First-principles data

Compound; Space group; System; Theory; Remark; Result; measured
tungsten mononitride; Pnma; -; PET-OMAD-S (machine-learned potential); -; volume 10 Å3/atom; WN (P-6m2): volume 10.23 Å³/atom (diffraction)
NiRuNbW; P1̄; -; GGA-PBEsol; -; volume 14 Å3/atom; -
Al2Si2O7; C2/m; -; r²SCAN; -; me* 0.42 m_0; -
Ti₂Ge; P4/nmm; -; GGA-PBEsol; -; room-temperature resistivity 42 micro-ohm cm; -
CuScY; I4mm; -; GGA-PBEsol; -; "elastic tensor component C13 47.45 GPa; elastic tensor component C33 96.26 GPa; elastic tensor component C44 36.22 GPa; isotropically averaged Drude plasma energy 2.789 eV; Drude plasma frequency for light polarized in the basal plane 3.288 eV; unscreened plasma frequency along c 1.311 eV"; -
YTeH; P6̄m2; -3.6% axial strain in the [0001] direction; SevenNet-0+D3(BJ) (machine-learned potential); -; volume 18 Å3/atom; -
YLa₃S₈; P1; -; PBE0; -; calculated energy band gap 3.3 eV; -
HfTiBS; R3m; -; HISS; -; volume 14 Å3/atom; -
Cu₂RbCs₃P₂; Pm; -; GGA-PBEsol; doubtful; static dielectric constant 14; -
hexagonal diamond Si; P63/mmc; +1% uniaxial strain along [0001], other dimensions held; rSCAN; -; calculated direct gap Eg,dir 1.280 eV; unstrained Si (phase not stated): smallest direct gap 3.4 eV (4.2 K, at Γ point)
AgAu₃Ti₂; P4mm; -; PBEsol+SOC; -; net spin moment 0.1 μ_B/atom; -
Zn₂Sn₂MgO₅; R3m; -; GGA-PBEsol; -; lowest zone-centre optic mode frequency (negative when imaginary) -40.13 cm^-1; -
Pd₂B; Pnnm; -1% axial strain in the [001] direction; GGA-PBEsol; -; volume 12 Å3/atom; unstrained Pd2B (Pnnm): volume 12.47 Å³/atom (diffraction)
Sr3CaAu2Sb2; P-4m2; -; r²SCAN; doubtful; me* 0.17 m_0; -
ZrScN; P3m1; -; HSE; -; volume 16 Å3/atom; -
SnGe; Cmc2₁; -; r²SCAN; doubtful: two programs disagree under PBEsol; unit-cell parameter b 8.055 Å; -